{"compound": "rhombohedral Cd3Zn5Se4Te4", "space_group": "R3m, no. 160", "system": "As atom occupying a Se lattice site (As_Se) (site 4 of 4), substitution level 1/12", "method": "PET-OMAD-S (machine-learned potential)", "substitution energy [eV]": 1.59}
{"compound": "trigonal Nb3VN4", "space_group": "P3m1, no. 156", "system": "neutral Nb vacancy (Vac_Nb) (site 3 of 3), 32-atom supercell", "method": "LDA", "density of states within about 0.4 eV of the Fermi level [states/eV per atom]": 0.563}
{"compound": "HfSSe", "system": "neutral Hf vacancy (V_Hf) (next to 2 S and 4 Se) in a sheet, 36-atom supercell", "method": "r²SCAN", "electron affinity [eV]": 5.04}
{"compound": "tetragonal In2PbF4", "space_group": "I4/mmm, no. 139", "method": "r²SCAN", "mean electron effective mass [electron masses]": 0.29}
{"compound": "tetragonal InAl4PSb4(100) surface", "space_group": "I-4, no. 82", "system": "thickness t = 9.6 Å", "method": "GGA-PBEsol", "electron affinity [eV]": 4.30}
{"compound": "monoclinic KRuO3(010) surface", "space_group": "P21/c, no. 14", "system": "thickness t = 8.2 Å", "method": "BEEF-vdW", "remark": "doubtful: the cells may be in different spin or electronic states, so their differences needn't come from the stated change", "computed band gap [eV]": 0.70}
{"compound": "monoclinic InGa5P6", "space_group": "Pm, no. 6", "system": "neutral Li at an interstitial site (Li_i), 24-atom cell, chemical potentials of the pure elements", "method": "BEEF-vdW", "remark": "doubtful: it includes the strain energy of another functional's geometry", "formation energy [eV]": 0.82}
{"compound": "trigonal Cu3In2(0001) surface", "space_group": "P-3m1, no. 164", "system": "thickness t = 16.1 Å", "method": "r2SCAN+rVV10", "surface energy [J/m²]": 1.28}
{"compound": "aluminate sodalite Cd4Al6O12S", "system": "neutral O vacancy (V_O), 46-atom supercell", "method": "evGW@r2SCAN", "computed widest gap near the Fermi level [eV]": 4.590, "computed gap between filled and empty levels [eV]": 4.590}
{"compound": "Ti2Sn3S6Se4", "space_group": "P3m1", "system": "As substituting for Se (site 1 of 4), 1 in 12", "method": "rVV10", "substitution energy [eV]": 1.32}
{"compound": "triclinic RbCdGeAs2", "space_group": "P-1, no. 2", "method": "GGA-PBEsol", "volume [Å³ per atom]": 27.1, "lab value": "volume = 27.30 Å³/atom (173 K, diffraction)"}
{"compound": "hexagonal NpIrSn", "space_group": "P-62m, no. 189", "system": "Bi atom occupying a Sn lattice site (Bi_Sn), substitution level 1/9", "method": "LDA", "density of states within about 0.4 eV of the Fermi level [states/eV per atom]": 2.223, "spin polarisation near the Fermi level [%]": 84.71, "net spin moment of the cell [μB]": 30.53, "largest spin moment on one atom [μB]": 3.283}
{"compound": "cubic V12AlSn3", "space_group": "Fm-3, no. 202", "method": "SevenNet-l3i5 (machine-learned potential)", "bulk modulus [GPa]": 156}
{"compound": "monoclinic Sc8ZnCuSe2S4", "space_group": "C2/m, no. 12", "method": "r²SCAN", "volume [Å³ per atom]": 18.9}
{"compound": "monoclinic Nb2WMo6(110) surface", "space_group": "C2/m, no. 12", "system": "thickness t = 8.4 Å", "method": "r2SCAN+SOC", "work function [eV]": 3.97}
{"compound": "AcHO2", "space_group": "P21/m", "system": "(010) surface, 12.2 Å film", "method": "HSE", "ionization potential [eV]": 4.66}
{"compound": "IrAgCu2Al4", "space_group": "P3m1", "system": "neutral O interstitial, 32-atom cell", "method": "GGA-PBEsol", "density of states within about 0.4 eV of the Fermi level [states/eV per atom]": 0.268}
{"compound": "MoSi2-type Au2Al", "space_group": "I4/mmm, no. 139", "method": "MS0", "density of states within about 0.2 eV of the Fermi level [states/eV per atom]": 0.232, "mean Fermi velocity [10⁵ m/s]": 11.80}
{"compound": "SrSbAsO6", "space_group": "P312", "system": "(11-20) surface, 5.1 Å film", "method": "HSEsol", "computed band gap [eV]": 4.48}
{"compound": "rhombohedral Hf2Zr2MoC5", "space_group": "R3m, no. 160", "system": "neutral antisite Mo on the Zr sublattice (Mo_Zr) (site 2 of 2), 30-atom cell, chemical potentials of the pure elements", "method": "r²SCAN", "formation energy [eV]": 2.22}
{"compound": "rhombohedral CoAg2Cu(11-20) surface", "space_group": "R3m, no. 160", "system": "thickness t = 6.8 Å", "method": "HSE", "density of states within about 0.2 eV of the Fermi level [states/eV per atom]": 0.251, "spin polarisation near the Fermi level [%]": -3.78, "largest spin moment on one atom [μB]": 2.106}
{"compound": "orthorhombic Pd6AgZn2(010) surface", "space_group": "Fmmm, no. 69", "system": "thickness t = 10.9 Å", "method": "SOGGA", "density of states within about 0.2 eV of the Fermi level [states/eV per atom]": 0.531}
{"compound": "monoclinic ordered Hg0.4Zn0.6Te(010) surface", "space_group": "Cm, no. 8", "system": "thickness t = 6.6 Å", "method": "r²SCAN", "ionization potential [eV]": 5.32}
{"compound": "rhombohedral Cd6HgSe7", "space_group": "R3m, no. 160", "system": "Zn atom occupying a Cd lattice site (Zn_Cd) (site 4 of 6), substitution level 1/18", "method": "r²SCAN", "substitution energy [eV]": -0.07}